hexagonal CeAuSn (P6_3mc, No. 186), -1% uniaxial strain along [0001]
functional: DFT-PBEsol
unit cell dimension a: 4.745 angstrom
c-axis lattice parameter: 7.329 angstrom
density: 10.59 g/cc
mean NN distance: 2.895 angstrom
minimum distance from Ce to its nearest neighbors: 3.059 angstrom
distance from Ce to its farthest first-shell neighbor: 3.664 angstrom
experiment: unstrained CeAuSn (P63mc): a = 4.727, c = 7.716 Å (diffraction)

Cu3Ti-type Cu3Sn
functional: DFT-PBEsol
unit cell dimension a: 4.266 angstrom
lattice parameter b: 5.436 angstrom
c-axis lattice parameter: 4.773 angstrom
density: 9.280 g/cc
mean NN distance: 2.597 angstrom
experiment: a = 4.32, b = 5.49, c = 4.74 Å (diffraction, on the paper's own axes), density 8.9 g/cm³ (orthorhombic Cu3Ti type)

SnGe3Br8 (P-6m2)
functional: rev-vdW-DF2
unit cell dimension a: 3.923 angstrom
c-axis lattice parameter: 29.54 angstrom
density: 4.115 g/cc
mean NN distance: 2.901 angstrom
minimum distance from Sn to its nearest neighbors: 2.992 angstrom
distance from Sn to its farthest first-shell neighbor: 2.992 angstrom

orthorhombic Ta3VO10 (Amm2, No. 38), +0.75% biaxial strain in the (100) plane
functional: DFT-PBE
unit cell dimension a: 7.072 angstrom
lattice parameter b: 7.160 angstrom
c-axis lattice parameter: 9.417 angstrom
density: 5.249 g/cc
mean NN distance: 1.834 angstrom
minimum distance from V to its nearest neighbors: 1.736 angstrom

tetragonal SrPbZr2O6 (I-42m, No. 121), +3% biaxial strain in the (001) plane
functional: DFT-PBEsol
unit cell dimension a: 5.926 angstrom
c-axis lattice parameter: 8.212 angstrom
density: 6.603 g/cc
mean NN distance: 2.206 angstrom
minimum distance from Sr to its nearest neighbors: 2.637 angstrom
distance from Sr to its farthest first-shell neighbor: 2.963 angstrom

cubic K3SbS4 (I-43m, No. 217)
functional: DFT-PBEsol
unit cell dimension a: 7.670 angstrom
density: 2.703 g/cc
mean NN distance: 2.654 angstrom

InGaSc2N4 (P3m1), P3m1 order with 20% unlike pairs
functional: DFT-PBEsol
unit cell dimension a: 3.436 angstrom
c-axis lattice parameter: 10.74 angstrom
density: 4.997 g/cc
mean NN distance: 2.042 angstrom

monoclinic ordered Al0.5Ga0.5As (Cm, No. 8)
functional: DFT-PBEsol
unit cell dimension a: 6.947 angstrom
lattice parameter b: 4.011 angstrom
c-axis lattice parameter: 6.601 angstrom
density: 4.452 g/cc
mean NN distance: 2.460 angstrom

Cd2InPO2 (I4/mmm)
functional: DFT-PBEsol
unit cell dimension a: 4.207 angstrom
c-axis lattice parameter: 11.68 angstrom
density: 6.467 g/cc
mean NN distance: 2.315 angstrom

Pt2Si3 (P63/mmc), +1.6% biaxial strain in the (0001) plane
functional: DFT-PBE
unit cell dimension a: 4.002 angstrom
c-axis lattice parameter: 11.99 angstrom
density: 9.477 g/cc
mean NN distance: 2.487 angstrom
minimum distance from Si to its nearest neighbors: 2.438 angstrom
distance from Si to its farthest first-shell neighbor: 2.682 angstrom
experiment: Pt2Si3 (P63/mmc): a = 3.841, c = 11.924 Å (film, X-ray diffraction)

β-GaSe, +2.4% biaxial strain in the (0001) plane
functional: PBE+D3(BJ)
unit cell dimension a: 3.860 angstrom
c-axis lattice parameter: 15.73 angstrom
density: 4.866 g/cc
mean NN distance: 2.475 angstrom
minimum distance from Ga to its nearest neighbors: 2.449 angstrom
distance from Ga to its farthest first-shell neighbor: 2.502 angstrom
experiment: unstrained GaSe (hexagonal, P63/mmc): density 5.03 g/cm³; unstrained GaSe (β (GaS type), P63/mmc): a = 3.755 Å (β assignment uncertain)

orthorhombic Nb2O5 (Pmmn, No. 59), -1% biaxial strain in the (010) plane
functional: DFT-PBEsol
unit cell dimension a: 3.779 angstrom
lattice parameter b: 13.01 angstrom
c-axis lattice parameter: 3.904 angstrom
density: 4.600 g/cc
mean NN distance: 1.863 angstrom
minimum distance from O to its nearest neighbors: 1.799 angstrom
experiment: unstrained Nb2O5 (phase not stated): density 4.47 g/cm³ (theoretical (fully dense))